First-principles data

We ran DFT-LDA on TiSiO₄ [Cmmm, orthorhombic] and found that its hole effective mass (harmonic mean over directions) is 1.751 m0.

When BaCdF4 [R-3m] is calculated with revPBE+D3(BJ), the elastic stiffness constant C33 is 104.7 GPa and the elastic stiffness constant C44 is 29.08 GPa.

When HfZr₂TiS₈ (hafnium zirconium titanium sulfide) [P4̄2m, tetragonal] is calculated with DFT (PBEsol), the V/N is 19.4 Å^3/atom.

We ran DFT-LDA on Cs₂CuF₄ (cesium copper fluoride) [I4/mmm, tetragonal] and found that its magnetic moment per atom is 0.14 Bohr magnetons per atom.

When Cu₂ClBr [R3̄m, rhombohedral] is calculated with GFN1-xTB (tight binding), the bulk elastic modulus is 76 GPa.

When a sheet of BiI3 is calculated with DFT (PBEsol), the IP is 6.49 eV.

When stannite Cu₂HgGeS₄ (under biaxial strain of +2.25% in the (001) plane, other dimensions fixed) is calculated with SevenNet-0+D3(BJ) (machine-learned potential), the lowest zone-centre optic mode frequency (negative when imaginary) is 46.64 cm-1.

We ran PET-MAD-S 1.6 (machine-learned potential) on SiGe [Pmm2, orthorhombic] (remark: without LO-TO splitting) and found that its highest-frequency Γ mode without LO–TO splitting is 478 cm-1. In the lab, Si0.5Ge0.5 (diamond-type random alloy, Fd-3m) shows a highest zone-centre phonon of 490 cm⁻¹ (film, 300 K, Raman scattering).

When KLaSn₂O₆ (potassium lanthanum tin oxide) [P4/mmm, tetragonal] (uniaxial strain ∥ [001]: +2%) is calculated with LAK, the electron band mass is 0.26 m0.

When YLuAl₂O₆ (yttrium lutetium aluminum oxide) [P3̄m1, trigonal] is calculated with SCAN, the electron band mass is 0.39 m0.

When Sn₂SSe [Pmn2₁, orthorhombic] (at a pressure of 2 GPa) is calculated with DFT-LDA, the lowest zone-centre optic mode frequency (negative when imaginary) is 39.18 cm-1.

We ran DFT (PBE) on Ge₂SiN₄ [P2₁/m, monoclinic] and found that its electron band mass is 0.33 m0.

When Ta₄C₃N [Fmm2, orthorhombic] is calculated with DFT (PBEsol), the V/N is 11.1 Å^3/atom.

When Zn4S3O [P3m1] (+1% biaxial strain in the (0001) plane) is calculated with DFT (PBE) (remark: doubtful: it includes the strain energy of another functional's geometry), the ΔE vs. the undeformed cell is -3.772 meV per atom.

When WGe2 [I4/mmm] is calculated with DFT (PBE), the V/N is 15.5 Å^3/atom.

We ran DFT (PBE) on Sn₂Ge₃Si₃ [Cm, monoclinic] and found that its electronic DOS in a window of about ±0.4 eV centered on the Fermi energy is 0.061 states/eV per atom.